First-principles data

Formula, Space group, Case, experiment, Method, Volume [Å³/atom]
LaAgCdP2, P3m1, -, -, r²SCAN, 22.5
β-CaP2O6, -, -, volume 12.71 Å³/atom (diffraction), r²SCAN, 12.8
Y3ZrN4, Cmmm, -, -, r2SCAN+rVV10, 13.7
HgCd2S3, Cc, -, -, r2SCAN+rVV10, 25.2
AgBiS2, Pnma, -, AgBiS2 (P-3m1): volume 22.79 Å³/atom (diffraction), r2SCAN+rVV10, 24.6
LaNiSi2, Cmcm, -, -, r²SCAN, 18.0
TbPdTl, P-62m, -, volume 21.80 Å³/atom (diffraction), r²SCAN, 22.1
Ga7SbSe20, Cm, -, -, rev-vdW-DF2, 25.8
TaIrSi, Pnma, -, volume 14.64 Å³/atom (diffraction), r2SCAN+rVV10, 14.6
Mg5In, R32, -, -, r²SCAN, 22.5
Al32O, Pm-3m, spin-paired calculation, -, r²SCAN, 15.6
cristobalite-type BAsO4, I-4, -, volume 11.26 Å³/atom (diffraction), r²SCAN, 11.4
Ti3SnN2, P63/mmc, -, -, r²SCAN, 12.6
Zr6CoGa2, P-62m, -, -, r²SCAN, 19.8
Mo2O2(PO4)(P2O7), P2_1/c, -, -, r2SCAN+U, 15.7
MgB, Cmcm, -, -, r²SCAN, 12.3